Simulation summary

With PET-OMAD-S (machine-learned potential), we obtain for monoclinic K2SnGeCl6 (space group Pm) a V/N of 29.4 Å3/atom.
Calculations on K2HF (space group P4/mmm) with DFT (r2SCAN) yield a V/N of 20.2 Å3/atom.
Calculations on rhombohedral hafnium molybdenum carbide Hf3MoC4 (space group R-3m) with PET-MAD-S 1.6 (machine-learned potential) yield a V/N of 11.8 Å3/atom.
With PET-OMat-S (machine-learned potential), we obtain for orthorhombic Au3Cu3Sn2 intermetallic (space group Amm2) (+3% uniaxial deformation along [100]) a V/N of 17.5 Å3/atom.
With PET-OMat-S (machine-learned potential), we obtain for CaCu5-type ThNi5 a V/N of 13.9 Å3/atom. Measurements on ThNi5 (P6/mmm) find a volume of 13.96 Å³/atom (diffraction).
With PET-OMAD-S (machine-learned potential), we obtain for SiGe5N8 (space group I-4) (+1% biaxial strain in the (001) plane) a V/N of 11.1 Å3/atom.
With DFT (PBEsol), we obtain for tetragonal tungsten trioxide (space group P4/nmm) a V/N of 13.9 Å3/atom. Experimentally, WO3 (P4/nmm) has a volume of 13.83 Å³/atom (diffraction).
With MACE-MPA-0 (machine-learned potential), we obtain for orthorhombic strontium zinc oxide Sr2Zn3O5 (space group Immm) (under an applied pressure of 4 GPa) a V/N of 12.9 Å3/atom.
With DFT (r2SCAN), we obtain for CsCl-type VMn a V/N of 11.8 Å3/atom. When VMn (Pm-3m) is measured, the volume is 12.19 Å³/atom (diffraction).
Calculations on monoclinic aluminum indium nitride AlIn3N4 (space group Cm) with GFN1-xTB (tight binding) yield a V/N of 16.1 Å3/atom.
Calculations on Ni2AlSe2 (space group I4/mmm) with DFT (PBE) yield a V/N of 17.7 Å3/atom.
Calculations on orthorhombic platinum palladium silicide PtPdSi2 (space group Pmn21) (-2% biaxial strain parallel to (001)) with SevenNet-0 (machine-learned potential) yield a V/N of 15.0 Å3/atom.
Calculations on cubic sodium lanthanum tin oxide NaLaSn2O6 (space group Fm-3m) with PET-OMat-S (machine-learned potential) yield a V/N of 13.5 Å3/atom.
Calculations on FeSi-type ruthenium monosilicide (space group P213) with DFT (PBEsol) yield a V/N of 12.9 Å3/atom.
Calculations on trigonal GeSi4C4Sn (space group P3m1) with rev-vdW-DF2 yield a V/N of 13.4 Å3/atom.
With DFT (PBE), we obtain for rhombohedral Sn2Si3Ge5 (space group R3m) (-1.5% uniaxial deformation along [0001]) a V/N of 24.8 Å3/atom.